{"formula": "La12Y11GaO24(O2)12", "sg": "Cm", "xc": "HSE06", "computed band gap with spin-orbit coupling [eV]": 5.10}
{"formula": "SrZnBi2", "sg": "I4/mmm", "case": "interstitial B", "xc": "r2SCAN+rVV10", "remark": "sensitive to the k-mesh, with the framework broken", "binding energy of one added B atom [eV]": -2.75}
{"formula": "alpha-germanium(II) selenide", "sg": "Pnma", "xc": "HSE06+D3", "computed band gap [eV]": 1.4, "expt.": "band gap 1.08 eV (powder, optical reflectance)"}
{"formula": "TiPdSi", "sg": "Pnma", "xc": "HSE06", "computed band gap [eV]": 0.0}
{"formula": "InRhO3", "sg": "P21/c", "xc": "r2SCAN", "density [g/cm³]": 8.01, "energy above competing phases [meV/atom]": 16, "cohesive energy [eV/atom]": 4.61}
{"formula": "Ca3MgTe4", "sg": "R-3m", "case": "elements: metals", "xc": "r2SCAN", "energy of the cheapest swap of two unlike atoms [eV]": 0.15}
{"formula": "Sr6SnO8", "sg": "Fm-3m", "xc": "the study of doping limits (r2SCAN, against HSE06's band edges)", "n-type doping limit below the conduction-band bottom [eV]": -0.01, "p-type doping limit above the valence-band top [eV]": 1.50}
{"formula": "W15IrB16", "sg": "C2", "xc": "r2SCAN", "density [g/cm³]": 15.65, "energy above competing phases [meV/atom]": 58, "cohesive energy [eV/atom]": 7.37, "states at Fermi level [per eV per atom]": 0.34}
{"formula": "Pt2Te3", "sg": "R-3m", "xc": "rev-vdW-DF2", "computed band gap [eV]": 0.0}
{"formula": "Mg2CdTe3", "sg": "Cc", "case": "(33-1) surface", "xc": "r2SCAN+rVV10", "surface energy [J/m²]": 0.4}
{"formula": "Cu2MnSiTe4", "sg": "I-42m", "xc": "r2SCAN", "density [g/cm³]": 5.49, "energy above competing phases [meV/atom]": 21, "cohesive energy [eV/atom]": 3.33}
{"formula": "MnSn8Ge15O48", "sg": "P1", "xc": "HSE06", "computed band gap [eV]": 2.9}